Simulation summary

Formula  Symmetry  Case  experimental value  Method  Remark  Result
LiAuCu  Imma  -  -  DFT (LDA)  -  mean density of states in a window of roughly ±0.2 eV centred on EF 0.300 states/eV per atom
ZnCd₃Se₄  P4̄3m  -  -  DFT-r2SCAN  -  νH 0.350; polycrystalline longitudinal sound velocity 3.800 km/s; isotropic aggregate VS 1.824 km/s; Debye characteristic temperature from elastic data 203.2 K
rock-salt LiCl  Fm-3m  -  shear modulus = 19.26 GPa (rock salt, 295 K, Hill average of single-crystal constants, ultrasonic pulse), Young's modulus = 47.97 GPa (NaCl structure, polycrystal, 298 K, Voigt-Reuss-Hill average of single-crystal constants, from single-crystal elastic constants), C11 = 49.4 GPa (rock-salt, single crystal, 298 K), C12 = 22.8 GPa (single crystal, 300 K), C44 = 24.6 GPa (NaCl structure, single crystal, 298 K, adiabatic, ultrasonic)  DFT-r2SCAN  -  Hill shear modulus 24.08 GPa; modulus of elasticity (Hill average) 59.20 GPa; C11 64.60 GPa; C12 22.40 GPa; C44 26.29 GPa
Ba₂AgSi₃  Fddd  -2.4% uniaxial strain along [001]  unstrained Ba2AgSi3 (Fddd): volume = 26.30 Å³/atom (diffraction)  DFT-PBE  -  volume 26.4 Å^3/atom
Zr₂PtSe₆  -  sheet, on the lattice of HfZr2Se6  -  DFT-PBE  -  IP 5.76 eV
Cu (copper)  Fm3̄m  -  -  r2SCAN+rVV10  -  mean density of states in a window of roughly ±0.2 eV centred on EF 0.282 states/eV per atom; mean carrier speed at the Fermi energy 11.53 10⁵ m/s
KBaZrNbO₆  F4̄3m  on the lattice of KBaTiNbO6  -  DFT-r2SCAN  doubtful  mh* (harmonic average over directions) 1.336 m₀
GeSi₂  I4̄m2  +1% uniaxial strain along [001]  -  HSE06@PBE  -  calculated minimum direct band gap 1.287 eV